Computed values

TiCo5 intermetallic (space group F-43m, no. 216), (001) plane strained biaxially by +0.75%; LDA; volume per atom: 11.0 Å3/atom
Cs2NaRhF6 (cesium sodium rhodium fluoride) (space group Fm-3m, no. 225); r2SCAN; volume per atom: 16.6 Å3/atom
Ag10AlCd intermetallic (space group C2/m, no. 12), (010) plane strained biaxially by -2.25%; PET-OMAD-S (machine-learned potential); volume per atom: 16.4 Å3/atom
LiCd2InTe4 (lithium cadmium indium telluride) (space group I-42m, no. 121); r2SCAN; volume per atom: 34.1 Å3/atom
C3Si (space group Pmma, no. 51), (001) plane strained biaxially by +1.5%; r2SCAN-L; volume per atom: 8.2 Å3/atom
TiSn3S6Se2 (space group C2, no. 5), (100) plane strained biaxially by +1.6%; r2SCAN; volume per atom: 24.2 Å3/atom
M-carbon (C) (space group C2/m, no. 12); LDA; volume per atom: 5.8 Å3/atom [lab value: C (Fd-3m): volume = 5.67 Å³/atom (diffraction)]
Ca2NiAu3Ga4 intermetallic (space group P-4m2, no. 115), (100) plane strained biaxially by +3.6%; HISS; volume per atom: 19.8 Å3/atom